Simulation summary

At the HSE03 level, the (100) surface of Ba2IrO4 in I4/mmm (6.0 Å film) shows a calculated band-gap energy of 0.00 eV. In experiments on Ba2IrO4 (I4/mmm), the band gap is 0.11 eV (film, 295 K, optical absorption edge).
According to r2SCAN+rVV10, trigonal CoCu3Al6 in P3m1 has a calculated band-gap energy of 0.00 eV.
According to DFT (r2SCAN), a (100)-oriented surface of orthorhombic Ag3Sn (9.6 Å film) has a calculated band-gap energy of 0.00 eV. Experiment gives bulk Ag3Sn (Pmmn) a band gap of 0 eV (a metal, no gap).
According to hybrid DFT (HSE06), a (010)-oriented surface of monoclinic BaScAuS3 in P21/m (5.9 Å film) has a calculated band-gap energy of 2.10 eV.
At the DFT (PBEsol) level, beta-LiSn in I41/amd shows a calculated band-gap energy of 0.00 eV. In experiments on LiSn (P2/m), the band gap is 0 eV (metallic, no gap).
At the DFT (r2SCAN) level, a freestanding sheet of monoclinic ordered ZrS1.75Se0.25 in Cm (3 layers) shows a calculated band-gap energy of 1.26 eV.
At the hybrid DFT (HSE06) level, the (10-10) surface of Ti3Co2Ga3 in P-62m (5.7 Å film) shows a calculated band-gap energy of 0.00 eV.
According to DFT (PBEsol), Co5Pt2 in C2/m has a calculated band-gap energy of 0.00 eV.
At the hybrid DFT (HSE06) level, a (100)-oriented surface of orthorhombic Cu5In in Cmmm (7.6 Å film) shows a calculated band-gap energy of 0.00 eV.
At the hybrid DFT (HSE06) level, HfZr2PdNiCuAl3 in Pm shows a calculated band-gap energy of 0.00 eV.
At the DFT (r2SCAN) level, orthorhombic Sn2CdTe3 in Fmmm shows a calculated band-gap energy of 0.00 eV.
According to rVV10, monoclinic ScSbSe2Te in Cm has a calculated band-gap energy of 0.55 eV.